Computed values

CoCuAuNi2 (P4mm), -1.6% biaxial strain in the (001) plane / GGA-PBEsol / lattice constant a: 2.607 Å / lattice constant c: 17.52 Å / density: 12.19 g/cm³ / mean distance to the nearest neighbour: 2.475 Å / shortest distance from Au to its first shell of neighbours: 2.607 Å / longest distance from Au to its first shell of neighbours: 2.721 Å
MnSbS2Br (C2/m, #12) / r²SCAN / lattice constant a: 12.72 Å / lattice constant b: 3.847 Å / lattice constant c: 9.628 Å / density: 4.525 g/cm³ / mean distance to the nearest neighbour: 2.547 Å / β of the conventional cell: 91.63 °; vs measured: a = 12.669, b = 3.851, c = 9.585 Å (diffraction, on the paper's own axes)
Hf3Ta2Co2 (C2/m), at 8 GPa / r²SCAN / lattice constant a: 10.68 Å / lattice constant b: 3.037 Å / lattice constant c: 7.913 Å / density: 14.51 g/cm³ / mean distance to the nearest neighbour: 2.522 Å / shortest distance from Hf to its first shell of neighbours: 2.500 Å
wurtzite-stannite Cu2HgGeS4 / HSE06 / lattice constant a: 7.731 Å / lattice constant b: 6.591 Å / lattice constant c: 6.336 Å / density: 5.437 g/cm³ / mean distance to the nearest neighbour: 2.293 Å; vs measured: a = 7.688, b = 6.556, c = 6.314 Å (X-ray powder diffraction, on the paper's own axes), density 5.526 g/cm³ (wurtz-stannite, 300 K, X-ray)
Hf3Zr3RhSb2 (P-62m) / r²SCAN / lattice constant a: 7.820 Å / lattice constant c: 3.630 Å / density: 9.981 g/cm³ / mean distance to the nearest neighbour: 2.836 Å
In3B3N4P2 (Amm2), at 10 GPa / r2SCAN+D3(BJ) / lattice constant a: 4.906 Å / lattice constant b: 2.821 Å / lattice constant c: 22.44 Å / density: 5.292 g/cm³ / mean distance to the nearest neighbour: 1.708 Å / shortest distance from N to its first shell of neighbours: 1.369 Å
ZrNb2Mn (P4/mmm, #123), +4.5% [110] uniaxial strain / r²SCAN / lattice constant a: 3.112 Å / density: 7.903 g/cm³ / mean distance to the nearest neighbour: 2.691 Å / shortest distance from Nb to its first shell of neighbours: 2.587 Å / longest distance from Nb to its first shell of neighbours: 3.117 Å / mean transverse strain: -1.915 %
Rb2Al2Se3S (P1), at 1 GPa / HSE06 / lattice constant a: 5.908 Å / lattice constant b: 7.002 Å / lattice constant c: 7.004 Å / density: 3.417 g/cm³ / mean distance to the nearest neighbour: 2.612 Å / shortest distance from Al to its first shell of neighbours: 2.243 Å
KNdO2 (R-3m, #166) / GGA-PBEsol / lattice constant a: 3.557 Å / lattice constant c: 18.50 Å / density: 5.292 g/cm³ / mean distance to the nearest neighbour: 2.475 Å / shortest distance from Nd to its first shell of neighbours: 2.364 Å / longest distance from Nd to its first shell of neighbours: 2.364 Å; vs measured: a = 3.59, c = 18.65 Å (α-NaFeO2 type, X-ray powder diffraction), density 5.15 g/cm³ (α-NaFeO2 type, powder, directly measured, not X-ray density)
TiFe2Al (P4/mmm) / GGA-PBEsol / lattice constant a: 2.893 Å / lattice constant c: 5.719 Å / density: 6.470 g/cm³ / mean distance to the nearest neighbour: 2.495 Å / shortest distance from Fe to its first shell of neighbours: 2.494 Å / longest distance from Fe to its first shell of neighbours: 2.498 Å
Nb3Se2 (I4/mmm), +3% biaxial strain in the (001) plane / r2SCAN+D3(BJ) / lattice constant a: 3.495 Å / lattice constant c: 16.41 Å / density: 7.236 g/cm³ / mean distance to the nearest neighbour: 2.726 Å / shortest distance from Se to its first shell of neighbours: 2.725 Å / longest distance from Se to its first shell of neighbours: 2.728 Å
Ta5MoSi8 (Amm2, #38) / r²SCAN / lattice constant a: 4.656 Å / lattice constant b: 4.655 Å / lattice constant c: 19.23 Å / density: 9.763 g/cm³ / mean distance to the nearest neighbour: 2.673 Å
Y3Cu4Ge4 (Immm, #71), +3% [001] uniaxial strain / r²SCAN / lattice constant a: 4.168 Å / lattice constant b: 6.581 Å / lattice constant c: 14.29 Å / density: 6.874 g/cm³ / mean distance to the nearest neighbour: 2.622 Å / shortest distance from Cu to its first shell of neighbours: 2.480 Å
C4H15B11Br6Si (P-1) / HSE06+D3 / lattice constant a: 7.674 Å / lattice constant b: 10.64 Å / lattice constant c: 12.95 Å / density: 2.272 g/cm³ / mean distance to the nearest neighbour: 1.384 Å; vs measured: a = 7.628, b = 10.69, c = 12.864 Å (single crystal, 150 K, single-crystal X-ray diffraction, on the paper's own axes)
C6H16Al2Cl4N2 (P-1, #2) / HSE06+D3 / lattice constant a: 6.746 Å / lattice constant b: 7.323 Å / lattice constant c: 8.081 Å / density: 1.512 g/cm³ / mean distance to the nearest neighbour: 1.309 Å / shortest distance from Cl to its first shell of neighbours: 2.113 Å
CrPt12Zn3 (P4/mmm, #123) / r²SCAN / lattice constant a: 3.895 Å / lattice constant c: 15.57 Å / density: 18.20 g/cm³ / mean distance to the nearest neighbour: 2.741 Å / shortest distance from Zn to its first shell of neighbours: 2.736 Å / longest distance from Zn to its first shell of neighbours: 2.784 Å
HfZrMo4O16 (C2/m, #12), +1% [100] uniaxial strain / GGA-PBEsol / lattice constant a: 14.84 Å / lattice constant b: 5.956 Å / lattice constant c: 9.796 Å / density: 4.167 g/cm³ / mean distance to the nearest neighbour: 1.793 Å / shortest distance from Zr to its first shell of neighbours: 2.068 Å
LaMnSiN (P4/nmm), -1.2% uniaxial strain along [001] / GGA-PBEsol / lattice constant a: 3.785 Å / lattice constant c: 8.457 Å / density: 6.468 g/cm³ / mean distance to the nearest neighbour: 2.079 Å / shortest distance from Si to its first shell of neighbours: 1.778 Å / longest distance from Si to its first shell of neighbours: 1.778 Å
stannite Cu2CdSnS4 / HSE06 / lattice constant a: 5.618 Å / lattice constant c: 10.91 Å / density: 4.691 g/cm³ / mean distance to the nearest neighbour: 2.378 Å / shortest distance from Cu to its first shell of neighbours: 2.342 Å / longest distance from Cu to its first shell of neighbours: 2.342 Å; vs measured: a = 5.586 Å (tetragonal), density 4.75 g/cm³ (tetragonal)
Ge5Si7C4 (Pm, #6), at a pressure of 5 GPa / r²SCAN / lattice constant a: 7.016 Å / lattice constant b: 3.457 Å / lattice constant c: 10.47 Å / density: 4.215 g/cm³ / mean distance to the nearest neighbour: 2.053 Å / shortest distance from Si to its first shell of neighbours: 1.881 Å
CoRu2Sb (Fm-3m), +2% biaxial strain in the (111) plane / GGA-PBEsol / lattice constant a: 6.151 Å / density: 10.94 g/cm³ / mean distance to the nearest neighbour: 2.594 Å / shortest distance from Ru to its first shell of neighbours: 2.588 Å / longest distance from Ru to its first shell of neighbours: 2.688 Å / strain normal to the (111) plane: -1.536 %
Zr3Ru2Pt (P4/mmm, #123) / r²SCAN / lattice constant a: 3.249 Å / lattice constant c: 10.11 Å / density: 10.44 g/cm³ / mean distance to the nearest neighbour: 2.836 Å / shortest distance from Pt to its first shell of neighbours: 2.896 Å / longest distance from Pt to its first shell of neighbours: 3.403 Å
NaAg3HfS4 (P-43m, #215) / HSE06 / lattice constant a: 6.142 Å / density: 4.683 g/cm³ / mean distance to the nearest neighbour: 2.521 Å
SiGe (P-4m2, #115) / HSE06 / lattice constant a: 3.924 Å / lattice constant c: 11.08 Å / density: 3.921 g/cm³ / mean distance to the nearest neighbour: 2.389 Å / shortest distance from Ge to its first shell of neighbours: 2.401 Å / longest distance from Ge to its first shell of neighbours: 2.435 Å
CaLaIrNi (Amm2, #38) / GGA-PBEsol / lattice constant a: 4.090 Å / lattice constant b: 4.063 Å / lattice constant c: 10.62 Å / density: 8.089 g/cm³ / mean distance to the nearest neighbour: 2.720 Å
fcc Pd, (111) in-plane biaxial strain of -0.75% / r²SCAN / lattice constant a: 3.906 Å / density: 11.87 g/cm³ / mean distance to the nearest neighbour: 2.747 Å / shortest distance from Pd to its first shell of neighbours: 2.747 Å / longest distance from Pd to its first shell of neighbours: 2.776 Å / strain normal to the (111) plane: 0.847 %; vs measured: unstrained Pd (Fm-3m): density 12.02 g/cm³ (wrought metal); unstrained Pd (fcc, Fm-3m): a = 3.89 Å
Sc3Ti5N8 (R-3m, #166), +2% [1-100] uniaxial strain / r²SCAN / lattice constant a: 6.202 Å / lattice constant c: 14.97 Å / density: 4.915 g/cm³ / mean distance to the nearest neighbour: 2.145 Å / shortest distance from Sc to its first shell of neighbours: 2.204 Å / longest distance from Sc to its first shell of neighbours: 2.231 Å
Be2Ge2P3As (C2, #5) / r²SCAN / lattice constant a: 11.74 Å / lattice constant b: 5.235 Å / lattice constant c: 5.241 Å / density: 3.814 g/cm³ / mean distance to the nearest neighbour: 2.221 Å / β of the conventional cell: 116.5 °
AuNCO (Cmcm, #63), at a pressure of 8 GPa / HSE06+D3 / lattice constant a: 3.010 Å / lattice constant b: 12.47 Å / lattice constant c: 5.478 Å / density: 7.720 g/cm³ / mean distance to the nearest neighbour: 1.396 Å / mean distance from the Au site to its 2 nearest neighbours: 2.040 Å
MgMoN2 (P63/mmc, #194), +1% [11-20] uniaxial strain / HSE06 / lattice constant a: 2.894 Å / lattice constant c: 10.48 Å / density: 6.436 g/cm³ / mean distance to the nearest neighbour: 2.108 Å / shortest distance from Mg to its first shell of neighbours: 2.142 Å / longest distance from Mg to its first shell of neighbours: 2.153 Å; vs measured: unstrained MgMoN2 (P63/mmc): a = 2.924 Å (powder XRD)
Sc2ZrTaN4 (P2/m, #10), +1.5% [001] uniaxial strain / r²SCAN / lattice constant a: 5.471 Å / lattice constant b: 3.152 Å / lattice constant c: 5.606 Å / density: 7.618 g/cm³ / mean distance to the nearest neighbour: 2.234 Å / shortest distance from N to its first shell of neighbours: 2.218 Å
TiMo5Ge2 (P-4m2, #115), at a pressure of 12 GPa / r²SCAN / lattice constant a: 4.888 Å / lattice constant c: 4.818 Å / density: 9.707 g/cm³ / mean distance to the nearest neighbour: 2.492 Å